Simulation summary

compound  space group  system  observed  method  remark  result
Rb$_3$LuCl$_6$  R$\bar{3}$  -  -  PET-OMat-S+D3(BJ) (machine-learned potential)  -  cell volume per atom 33.7 Å³/atom
Sc$_4$AsSe$_3$  Cmmm  biaxially strained by +3% in the (001) plane, cell otherwise fixed  -  PET-OMat-S (machine-learned potential)  without LO-TO splitting  highest-frequency Γ mode without LO–TO splitting 235 cm⁻¹
BaAgZn$_2$Ga  Imm2  at 4 GPa  -  HSEsol+SOC  -  N(E) within ~0.2 eV of E$_F$ 0.342 states/eV per atom
ZrGeO$_4$  I4$_1$/a  -  -  DSH  -  theoretical smallest valence-to-conduction band gap at the same k-point 7.202 eV
Hg2Mg2STe2Se  Amm2  -  -  PET-OMat-S (machine-learned potential)  -  cell volume per atom 31.0 Å³/atom
Gd$_3$CsNa$_2$S$_6$  C2/m  -  -  HSE06 hybrid DFT  -  minimum optical phonon frequency ω$_{min}$ at the Γ point (imaginary modes negative) 52.32 cm⁻¹
PbSiO$_3$  Pm$\bar{3}$m  -  PbSiO3 (P2/c): volume = 14.79 Å³/atom (diffraction)  rMS-RPBEl  -  cell volume per atom 10.4 Å³/atom
SrTa$_2$SO$_5$  Cm  -  -  HSE06 hybrid DFT  doubtful  direction-averaged hole mass m$_h$ (harmonic mean) 4.323 m0
TlGaSSe  P6$_3$mc  -  -  r2SCAN+D3(BJ)  -  minimum optical phonon frequency ω$_{min}$ at the Γ point (imaginary modes negative) 16.83 cm⁻¹
InGa$_2$AlAs$_4$  Pmm2  biaxially strained by +1.6% in the (001) plane, cell otherwise fixed  -  DFT (PBEsol)  without LO-TO splitting  highest-frequency Γ mode without LO–TO splitting 351 cm⁻¹
Al3As2Sb  Imm2  -  -  N12  -  electron band mass 0.33 m0
Ag$_2$S$_3$  Fdd2  -  -  DFT (PBEsol)  -  minimum optical phonon frequency ω$_{min}$ at the Γ point (imaginary modes negative) 10.73 cm⁻¹
BaZnTe2O7  Ama2  at 7.5 GPa  -  DFT (PBEsol)  -  static dielectric constant κ 14.6
Pd4Ni  I4/mmm  +1% uniaxial strain along [110]  -  DFT (PBEsol)  -  minimum optical phonon frequency ω$_{min}$ at the Γ point (imaginary modes negative) 91.94 cm⁻¹
YPd$_5$Si  P4/mmm  -  -  PET-OMAD-S (machine-learned potential)  -  minimum optical phonon frequency ω$_{min}$ at the Γ point (imaginary modes negative) 93.49 cm⁻¹
Mo$_2$Al$_3$  C2/m  -  -  r2SCAN meta-GGA  -  N(E) within ~0.2 eV of E$_F$ 0.612 states/eV per atom; directionally averaged bare plasma frequency 3.690 eV; directionally averaged resistivity–mean free path product 13.93 10⁻¹⁶ Ω m²
Sc$_6$AlGaN$_2$  Fm$\bar{3}$m  -  -  rVV10+SOC  -  theoretical energy gap 0.00 eV
HfTiSi2O8  C222  -1.5% uniaxial strain along [010]  -  DFT (PBEsol)  -  theoretical energy gap 2.50 eV
Al5AsSb4  R3m  -  -  SCAN  -  direction-averaged hole mass m$_h$ (harmonic mean) 0.205 m0
Na$_3$TeF  Pm$\bar{3}$m  -  -  CHGNet 0.3.0 (machine-learned potential)  -  cell volume per atom 20.5 Å³/atom
Ca$_3$Cu$_2$Zn$_2$P$_4$  P$\bar{3}$m1  -  volume = 18.71 Å³/atom (diffraction)  WC  -  cell volume per atom 18.3 Å³/atom
Ba$_3$Lu$_4$O$_9$  R3  -  volume = 16.24 Å³/atom (diffraction)  r2SCAN meta-GGA  -  cell volume per atom 16.1 Å³/atom
10H-ZnS  P6$_3$mc  (0001) plane strained biaxially by -1.6%  -  Stillinger-Weber (force field)  -  E$_{strain}$ 3.944 meV/atom; mean in-plane stress σ$_∥$ (positive = tensile) -2.236 GPa
Pt$_5$Pb  Cmmm  constrained to the Pt$_5$Ga lattice  -  r2SCAN+rVV10  -  N(E) within ~0.2 eV of E$_F$ 0.801 states/eV per atom
PdP$_2$O$_6$  Pmna  -  -  HSE06 hybrid DFT  -  theoretical energy gap 4.03 eV
WMo$_2$  Fd$\bar{3}$m  constrained to the WCr$_2$ lattice  -  SevenNet-l3i5 (machine-learned potential)  without LO-TO splitting  highest-frequency Γ mode without LO–TO splitting 563 cm⁻¹
YHTeSe  Pm  -  -  DD-PBE0  -  theoretical energy gap 1.90 eV
MgCdO$_2$  R3m  at 2 GPa  -  DFT-LDA  doubtful  mean clamped-ion dielectric constant 4.668; directionally averaged long-wavelength refractive index 2.161
NbMoW$_{10}$  P$\bar{1}$  -  -  TM  doubtful: it includes the strain energy of another functional's geometry  E$_{form}$ -0.02 eV per atom
LaInAlSn  Pmmm  -  -  DFT (PBEsol)  doubtful  N(E) within ~0.2 eV of E$_F$ 0.601 states/eV per atom; mean magnitude of the group velocity on the Fermi surface 5.511 10⁵ m/s
CaYZn$_4$  Immm  -  -  HSE06 hybrid DFT  -  minimum optical phonon frequency ω$_{min}$ at the Γ point (imaginary modes negative) -41.24 cm⁻¹
ScRuCo2C  P4/mmm  +1% biaxial strain in the (001) plane  -  PET-OMat-S (machine-learned potential)  -  E$_{strain}$ 2.948 meV/atom; mean in-plane stress σ$_∥$ (positive = tensile) 3.894 GPa